DFT results

Q: What does r2SCAN+D4 give for SbOCl in Pnma?
A: The mean atomic volume is 22.2 Å^3/atom.
Experimentally, SbOCl (P21/c) has a volume of 22.66 Å³/atom (diffraction).

Q: What does Boltzmann equation in r2SCAN give for LuRh3O6 in C2/m (temperature: 300)?
A: The κl,avg at T = 300 K (r²SCAN) is 18.7 W m⁻¹ K⁻¹, the lowest directional κL at 300 K (r2SCAN, phonon BTE) is 7.51 W m⁻¹ K⁻¹, the max-to-min anisotropy ratio of the phonon thermal conductivity at 300 K from r²SCAN BTE calculations is 3.81, the ⟨Γ/ω⟩ (phonon BTE, r2SCAN, 300 K) is 1.0 % and the proportion of κL due to wave-like phonon tunnelling at 300 K (Boltzmann equation, r2SCAN) is 2 %.

Task: estimate the HSE06 hybrid DFT result for Ra2HgWO6 in Fm-3m.
Answer: calculated direct gap Eg^dir 4.24 eV, crystallographic density Dx 10.00 g/cm³ and energy above the lowest-energy combination of other phases 73 meV per atom

Task: estimate the at 0 K, r2SCAN result for AgAuI2 in C2.
Answer: maximum clamped Pockels coefficient r^S 6.75 pm/V, maximum n³r (clamped) 91.1 pm/V and n³r^S/ε in the optimum orientation (ε ∥ applied field) 10.99 pm/V